Calculated properties

DD-r²SCANH run on KPF₆ (potassium hexafluorophosphate) (space group R-3) finished: minimum direct energy gap less the fundamental gap with the dielectric-dependent hybrid DD-r²SCANH = 0.00 eV
GW (G₀W₀@HSE06) run on ordered PbSe₀.₂₅S₀.₇₅ (space group R-3m) finished: calculated energy band gap = 1.1 eV
HSE06 run on Zr₂N₂Se (space group P6₃/mmc) finished: calculated direct gap E_g^dir = 2.49 eV
r2SCAN run on Cs₂Li₃GaO₄ (space group Ibam) finished: ε_elec from r2SCAN = 3.22
diffusion Monte Carlo on cohesion (with LDA's fixed nodes, against r²SCAN) run on MgBeSi₂As₄ (space group I-4) finished: cohesive energy correction ΔE_coh from diffusion quantum Monte Carlo = -0.06 eV atom⁻¹
r²SCAN+rVV10 run on SiI₂Br (211) surface (space group Pnma) finished: specific surface energy = 0.1 J/m^2
r²SCAN+U run on CsCrF₄ (space group P-62m) finished: cell volume per atom = 17 Å³ per atom [experiment: volume = 17.28 Å³/atom (293 K, diffraction)]
the RPA on the bulk modulus (on r²SCAN's orbitals) run on hafnium lead carbide MAX phase finished: B_0 (RPA) = 140 GPa
HSE06 run on YBO₃ (yttrium borate) (space group Cmcm) finished: net spin moment = 0.0 μB/atom
r2SCAN run on CaRh5P3 (space group Cmcm) finished: shear modulus of elasticity = 56 GPa, elastic modulus = 151 GPa
r2SCAN run on Ti₃SbN (310) surface (space group Pm-3m) finished: work function φ = 3.5 eV
r2SCAN run on CsGd₂CuTe₄ (40-1) surface (space group C2/m) (remark: may be polar) finished: specific surface energy = 0.4 J/m^2
r2SCAN run on Ti4Ge3Si (space group P21/m), (014) surface finished: specific surface energy = 1.2 J/m^2
r²SCAN with spin-orbit coupling run on BaGe2 (space group Pnma), temperature: 300, doping: 20 finished: inertial (conductivity) effective mass at room temperature with 10²⁰ electrons/cm³ = 0.71 m0, maximum n-type power factor at room temperature (τ = 10 fs) = 13.5 μW/(cm K²), peak thermoelectric power factor (PF) for electrons along the most favorable axis at room temperature with a constant relaxation time of 10 fs = 23.0 μW/(cm K²), hole m*_cond at p = 10²⁰ cm⁻³ and 300 K = 0.68 m0, power factor S²σ at optimal hole doping at room temperature for a relaxation time of 10 fs = 5.4 μW/(cm K²), maximum p-type power factor along the best axis at room temperature (τ = 10 fs) = 9.3 μW/(cm K²)
r2SCAN run on BaSO4-type sodium tetrahydroborate (001) surface finished: specific surface energy = 0.1 J/m^2
r²SCAN+U run on Rb2VOF5 (space group Imm2) finished: heat of formation = -2.9 eV atom⁻¹
r2SCAN run on Hf₄NiGa (102) surface (space group P4/mcc) finished: work function φ = 3.7 eV
r2SCAN run on FeNi₄ (space group I4/m) finished: shear modulus of elasticity = 94 GPa, elastic modulus = 245 GPa
r2SCAN run on NaAgF₄ (111) surface (space group I4/mcm) finished: specific surface energy = 0.4 J/m^2
r2SCAN run on ordered Mn₃Ge₀.₅Si₀.₅ (space group P4/mmm) finished: net spin moment = 0.3 μB/atom
r²SCAN+U run on K₄MnF₆ (space group R-3c) (remark: the magnetic order is undecided) finished: site magnetic moment (max.) = 4.26 μ_B, net magnetization = 0.31 T, energy advantage of parallel spin alignment over the best alternative arrangement = 0.0 meV per magnetic atom
r²SCAN+U run on O'3-sodium nickelate finished: cell volume per atom = 10 Å³ per atom [experiment: volume = 9.98 Å³/atom (diffraction)]
r²SCAN+U run on LiMoO(PO₄) (space group P-1) finished: crystallographic density D_x = 3.86 g/cc, E_compound − E_competing phases = 0 meV atom⁻¹
the RPA on formation and cohesion (on r²SCAN's orbitals) run on TiHg (space group P4/mmm) finished: RPA atomization energy per atom = 2.56 eV atom⁻¹